Computed values

When Cd2V2O7(110) surface [C2/m] is calculated with HSE06, as a correction to r2SCAN, the electron affinity χ calculated with HSE06 is 4.02 eV and the HSE06 depth of the valence band maximum below the vacuum level is 8.12 eV. We ran r²SCAN on brannerite-type CdV2O6 [C2/m] and found that its modulus of rigidity is 45 GPa and its Young's modulus (Y) is 114 GPa. When MgSeO4 [Cmcm] is calculated with r2SCAN+rVV10, the compression modulus is 72 GPa. We ran r²SCAN on the (11-20) surface of NiAs-type PtBi [P63/mmc] and found that its electron work function is 4.36 eV. We ran HSE06 on Y2AgSe [Cmcm] and found that its calculated energy gap is 0.00 eV. We ran HSE06+D3 on SrBi2O4 [C2/m] and found that its calculated lowest direct bandgap is 3.83 eV, its calculated band gap in the presence of spin-orbit coupling is 3.58 eV, its theoretical density is 7.86 g cm⁻³ and its ΔE vs. competing phases is -21 meV atom⁻¹. As measured, it has a density of 7.392 g/cm³ (from XRD lattice parameters). We ran r2SCANh on fergusonite YNbO4 and found that its calculated energy gap is 5.04 eV. As measured, it has a band gap of 4.55 eV (monoclinic fergusonite, powder, UV-vis diffuse reflectance). We ran DD-r2SCANH with spin-orbit coupling on BaCu2SnSe4 [Ama2] and found that its calculated energy gap is 1.49 eV. When BaCu2SnSe4 (Ama2) is measured, the optical gap is 1.72 eV (roughly, at an unstated temperature). When Li2Mg3Si2 [P2/m] is calculated with HSE06, the calculated lowest direct bandgap is 0.49 eV. When the H_i defect in fluorite-type PbF2 is calculated with r2SCAN+rVV10, against HSE06's band edges, the depth ΔE of the deepest defect level from the closer of E_c and E_v is 2.15 eV, the E_C − E_D is 2.15 eV, the E_A − E_V is 3.56 eV and the formation energy of H_i⁺ at the VBM is -1.55 eV. When GaAlN2(110) surface [Pna2_1] is calculated with r2SCAN+rVV10, the γ_surf is 2.40 J/m^2. We ran r²SCAN on T2-phase NaNbO3 and found that its volume per atom is 11.9 A^3/atom. Measurements on NaNbO3 (Pbcm) find a volume of 11.88 Å³/atom (diffraction).